Calculated properties

Q: What does r2SCAN+U give for lithium manganese(III,IV) oxide (space group P2$_1$3, #198)?
A: The formation energy per atom is -2.1 eV/atom.
Measurements on LiMn2O4 (Fd-3m) find a formation enthalpy of -2.044 eV/atom (298 K).

Task: estimate the r2SCAN+rVV10 result for Ga2Se2S (space group Cc).
Answer: formation energy per atom -0.7 eV/atom

Task: estimate the DFT (r2SCAN) result for LiPtH3 (space group Cmcm).
Answer: total magnetic moment per atom 0.0 μB/atom

Task: estimate the r2SCAN+U result for Sr$_{16}$Cu$_8$O$_{23}$ (space group P-1, #2) (remark: not an altermagnet).
Answer: spin polarisation of the current along its most favourable direction 0.00 %, maximum altermagnetic spin splitting 0.00 eV and mean altermagnetic spin-splitting energy ⟨ΔE⟩ 0.000 eV

Q: What does DFT (r2SCAN) give for Li$_2$CdGe$_3$ (space group P3m1, #156)?
A: The total magnetic moment per atom is 0.0 μB/atom.

Task: estimate the DFT (r2SCAN) result for Nb$_4$Si$_3$ (space group I4/mcm, #140).
Answer: formation energy per atom -0.4 eV/atom

Task: estimate the r2SCAN+rVV10 result for CuCrVSe$_4$ (space group Imma, #74).
Answer: mass density 5.80 g/cm3, energy above the lowest-energy combination of other phases 17 meV per atom, crystal binding energy relative to isolated atoms 4.12 eV/atom and electronic DOS g(E$_F$) 0.35 per eV per atom

Q: What does DFT-PBEsol give for RbLuPtTeO7 (space group Ima2)?
A: The bulk elastic modulus is 147 GPa.

Task: estimate the DFT (r2SCAN) result for IrCu$_2$Ag (space group P4/nmm, #129).
Answer: mass density 13.08 g/cm3, energy above the lowest-energy combination of other phases 31 meV per atom, crystal binding energy relative to isolated atoms 4.41 eV/atom and electronic DOS g(E$_F$) 0.43 per eV per atom

Q: What does r2SCAN+rVV10 give for boron bismuthide (space group C2/m, #12)?
A: The mass density is 8.38 g/cm3, the energy above the lowest-energy combination of other phases is 63 meV per atom, the crystal binding energy relative to isolated atoms is 4.36 eV/atom and the electronic DOS g(E$_F$) is 0.13 per eV per atom.

Task: estimate the r2SCAN+U result for Y$_2$VO$_5$ (space group C2/c, #15) (remark: the magnetic order is undecided).
Answer: total magnetic moment per atom 0.1 μB/atom

Q: What does r2SCAN+rVV10 give for Cu$_{18}$Zn$_2$O$_{15}$ (space group I-4, #82)?
A: The computed bandgap is 0.7 eV.

Q: What does r2SCAN+rVV10 give for CuC (space group R-3m, #166)?
A: The mass density is 6.21 g/cm3, the energy above the lowest-energy combination of other phases is 40 meV per atom, the crystal binding energy relative to isolated atoms is 5.88 eV/atom and the electronic DOS g(E$_F$) is 0.15 per eV per atom.
As measured, CuC (face-centered tetragonal, CaC2-like) has a density of 4.62 g/cm³ (pycnometry).

Q: What does r2SCAN+rVV10 give for AgZn$_3$ScSe$_5$ (space group R3m, #160)?
A: The total magnetic moment per atom is 0.0 μB/atom.

Q: What does DFT (r2SCAN) give for FeNiAl$_2$ (space group Fm-3m, #225)?
A: The mass density is 5.91 g/cm3, the energy above the lowest-energy combination of other phases is 36 meV per atom, the crystal binding energy relative to isolated atoms is 4.57 eV/atom and the electronic DOS g(E$_F$) is 0.31 per eV per atom.

Q: What does DFT (r2SCAN) give for GaB (space group P-1, #2)?
A: The mass density is 4.98 g/cm3, the energy above the lowest-energy combination of other phases is 83 meV per atom, the crystal binding energy relative to isolated atoms is 4.43 eV/atom and the electronic DOS g(E$_F$) is 0.16 per eV per atom.

Q: What does DFT (r2SCAN) give for Li2Cu2O3 (space group Ama2)?
A: The volume is 10 Å3/atom.

Q: What does DFT (r2SCAN) give for ZrAg$_3$Si (space group C2/m, #12)?
A: The formation energy per atom is -0.3 eV/atom.

Q: What does DFT (r2SCAN) give for ScTa$_6$Ge (space group Pmma, #51)?
A: The computed bandgap is 0.0 eV.

Task: estimate the DFT-PBEsol result for the titanium manganese carbide Ti15MnC8 (space group R3m, #160).
Answer: volume 13 Å3/atom

Q: What does DFT (r2SCAN) give for VWNi2 (space group R-3m)?
A: The mass density is 11.90 g/cm3, the energy above the lowest-energy combination of other phases is 93 meV per atom, the crystal binding energy relative to isolated atoms is 5.57 eV/atom and the electronic DOS g(E$_F$) is 0.92 per eV per atom.

Q: What does PBE0 give for ordered Rb$_{0.5}$Li$_{0.5}$Cl (space group Cmcm, #63)?
A: The computed bandgap is 7.2 eV.

Task: estimate the DFT (r2SCAN) result for Li$_{16}$CuTi$_5$Nb$_2$Si$_8$O$_{39}$(O$_2$) (space group P1, #1).
Answer: bulk elastic modulus 91 GPa

Task: estimate the r2SCAN+rVV10 result for MgRu3Sb3 (space group P-6m2).
Answer: total magnetic moment per atom 0.0 μB/atom